1. monoclinic Bi₅Pd₂Ge₃Sb₅O₃₀ [#5]: HSE06 calculated bandgap 2.63 eV
2. normal spinel Mg₂SnO₄: HSE06 calculated bandgap 3.77 eV
3. cubic Laves phase ThOs₂: r2SCAN calculated bandgap 0.00 eV
4. monoclinic KCdInSe₃ [#9]: HSE06 calculated bandgap 2.29 eV
5. monoclinic Sb₂O(SO₄)₂ [#15]: HSE06 calculated bandgap 4.59 eV
6. tetragonal Ag₂ZnGeTe₄ [#82]: HSE06 calculated bandgap 0.90 eV
7. tetragonal GaAlTeO₆ [#102]: HSE06 calculated bandgap 3.69 eV
8. hexagonal GdAu₃O₆ [#194]: HSE06 calculated bandgap 2.85 eV
9. Hf7ZrO16 [P1]: r2SCAN+rVV10 calculated bandgap 4.77 eV
10. tetragonal MgTiN₂ [#141]: HSE06 calculated bandgap 0.75 eV
11. orthorhombic ZrTi₃O₈ [#21]: HSE06 calculated bandgap 3.85 eV
12. Li7NbO6 [R3]: HSE06 calculated bandgap 5.36 eV
13. rhombohedral LaGaO₃ [#167]: HSE06 calculated bandgap 5.47 eV; vs expt.: LaGaO3 (Pnma): band gap 4.4 eV
14. Tl2SrTiSe4 [P21212]: r2SCAN+rVV10 calculated bandgap 1.89 eV
15. CaAl3NOF12 [R3m]: HSE06 calculated bandgap 3.90 eV
16. orthorhombic ScSbO₄ [#18]: DD-r2SCANH with spin-orbit coupling calculated bandgap 5.03 eV
17. CsK2TaTe4 [Pnma]: HSE06 calculated bandgap 2.09 eV
18. Ba3FeMo2O9 [P4/mmm]: r2SCAN calculated bandgap 0.00 eV
19. NaAsSeS [Pm]: HSE06 calculated bandgap 0.60 eV
20. MoSi2-type OsAl₂: HSE06 calculated bandgap 0.99 eV
21. monoclinic LiMg₂Bi₂ [#12]: r2SCAN+rVV10 calculated bandgap 0.00 eV
22. triclinic NF₃·HF [#2]: HSE06 calculated bandgap 8.85 eV
23. rutile TiO2 [P42/mnm]: r2SCANh calculated bandgap 3.10 eV; vs expt.: band gap 3.05 eV (rutile, crystalline)
24. monoclinic LiGaO₂ [#8]: HSE06 calculated bandgap 3.48 eV; vs expt.: LiGaO2 (Pna21): band gap 5.6 eV (powder, optical band gap)
25. ZnAl2SiN4 [Pmn21]: HSE06 calculated bandgap 5.19 eV
26. Be4SiAs2Se3 [I-4m2]: HSE06 calculated bandgap 2.19 eV
27. triclinic Tl₂MgNiAl₁₀F₃₆ [#2]: HSE06 calculated bandgap 6.54 eV
28. (NO)(PF6) [P213]: r2SCAN+rVV10 calculated bandgap 2.77 eV
29. ReRuOsB6 [Ama2]: HSE06 calculated bandgap 0.00 eV
30. orthorhombic Cs₃CuGeTe₄ [#19]: HSE06 calculated bandgap 1.61 eV
31. rhombohedral Li₃Ti₄Ni₄In₃Sn [#160]: HSE06 calculated bandgap 0.72 eV
32. Rb7Pd6Se12I [R3m]: HSE06 calculated bandgap 1.33 eV